r²SCAN+D3 run on orthorhombic gadolinium manganite finished: longitudinal speed of sound = 5.79 km/s, transverse speed of sound = 3.01 km/s, Debye temperature = 440 K; vs measured: Debye temperature = 474 K (orthorhombic, 300 K)
revTPSS run on alpha-titanium(III) oxide finished: longitudinal speed of sound = 8.62 km/s, transverse speed of sound = 4.37 km/s, Debye temperature = 668 K; vs measured: longitudinal speed of sound = 8.535 km/s (α-Al2O3 type, 296 K, Hill average of single-crystal constants, ultrasonic pulse), transverse speed of sound = 4.529 km/s (α-Al2O3 type, 300 K, Hill average of single-crystal constants, ultrasonic pulse), Debye temperature = 691.7 K (α-Al2O3 type (trigonal), single crystal, 296 K, from elastic constants, from Hill average moduli, ultrasonic pulse)
r²SCAN+rVV10 run on α-zinc phosphide (space group P4₂/nmc) finished: longitudinal speed of sound = 5.22 km/s, transverse speed of sound = 2.88 km/s, Debye temperature = 363 K; vs measured: longitudinal speed of sound = 5.29 km/s (polycrystal, ultrasonic), transverse speed of sound = 2501 m/s (polycrystal, ultrasonic), Debye temperature = 284 K (300 K)
r2SCAN run on orthorhombic iodine (space group Cmce) finished: longitudinal speed of sound = 1.92 km/s, Debye temperature = 93.1 K; vs measured: Debye temperature = 106 K (calorimetric, heat capacity Debye fit)
r2SCAN run on KAl3(SO4)2(OH)6 (space group R-3m) finished: longitudinal speed of sound = 6.93 km/s, transverse speed of sound = 4.33 km/s, Debye temperature = 659 K
AM05 run on Bi₂Rb (space group Fd3̄m) finished: longitudinal speed of sound = 2.44 km/s, transverse speed of sound = 1.17 km/s, Debye temperature = 118 K; vs measured: Debye temperature = 127 K (single crystal, calorimetric, low-temperature specific heat)
BLYP run on LuFe2O4 (space group R-3m) finished: longitudinal speed of sound = 5.73 km/s, transverse speed of sound = 2.89 km/s, Debye temperature = 413 K
SCAN run on Nb2CAs MAX phase (space group P63/mmc) finished: longitudinal speed of sound = 7.00 km/s, transverse speed of sound = 4.04 km/s, Debye temperature = 547 K; vs measured: Debye temperature = 520 K (211 MAX phase, calorimetric)
BEEF-vdW run on alpha-niobium dioxide finished: longitudinal speed of sound = 7.35 km/s, transverse speed of sound = 3.77 km/s, Debye temperature = 546 K; vs measured: longitudinal speed of sound = 7.877 km/s (tetragonal, 298 K, Hill average from single-crystal constants, ultrasonic pulse), transverse speed of sound = 4.041 km/s (tetragonal, 296 K, Hill average from single-crystal constants, ultrasonic pulse), Debye temperature = 591 K (single crystal, 295 K, from elastic constants, ultrasonic pulse transit times)
rVV10 run on YbB6 (space group Pm-3m) finished: longitudinal speed of sound = 6.87 km/s, transverse speed of sound = 3.82 km/s, Debye temperature = 538 K; vs measured: Debye temperature = 763 K
revPBE+D3 run on zincblende aluminum phosphide (space group F4̄3m) finished: longitudinal speed of sound = 7.99 km/s, transverse speed of sound = 4.40 km/s, Debye temperature = 534 K; vs measured: Debye temperature = 687 K (300 K)
LAK run on YNi₂B₂C (yttrium nickel borocarbide) (space group I4/mmm) finished: longitudinal speed of sound = 6.96 km/s, transverse speed of sound = 3.70 km/s, Debye temperature = 547 K; vs measured: Debye temperature = 490 K (calorimetric, specific heat)